{"compound": "AlGaAsSb", "space_group": "P3m1", "method": "revPBE", "volume [Å³/atom]": 28}
{"compound": "WMoP2Cl2", "space_group": "P-6m2", "method": "PBE+D3(BJ)", "volume [Å³/atom]": 17}
{"compound": "LiCuIn2", "space_group": "F-43m", "method": "PET-MAD-S 1.6 (machine-learned potential)", "volume [Å³/atom]": 18}
{"compound": "Zn5CuO6", "space_group": "P3m1", "method": "DFT-PBE", "volume [Å³/atom]": 12}
{"compound": "ordered MgSe0.5S0.5", "space_group": "P-4m2", "method": "DFT-PBEsol", "volume [Å³/atom]": 24}
{"compound": "MnFe6Pt2Pd", "space_group": "P4mm", "system": "+1% uniaxial strain along [001]", "method": "DFT-PBEsol", "volume [Å³/atom]": 12}
{"compound": "Ti4GaC2Bi", "space_group": "P-6m2", "system": "uniaxial [0001] strain of +0.75%", "method": "DFT-PBE", "volume [Å³/atom]": 15}
{"compound": "A15 GaV3", "system": "under 16 GPa", "method": "rSCAN", "volume [Å³/atom]": 13}
{"compound": "MgGeN2", "space_group": "P3m1", "system": "+3% biaxial strain in the (0001) plane", "method": "DFT (r2SCAN)", "volume [Å³/atom]": 12}
{"compound": "NiSi2", "space_group": "I4/mmm", "method": "DFT-PBE", "volume [Å³/atom]": 13, "expt.": "NiSi2 (Fm-3m): volume 13.17 Å³/atom (diffraction)"}
{"compound": "Cu2In3Sn", "space_group": "Amm2", "method": "DFT (r2SCAN)", "volume [Å³/atom]": 21}
{"compound": "HgMg5O6", "space_group": "C2/m", "method": "SevenNet-0 (machine-learned potential)", "volume [Å³/atom]": 11}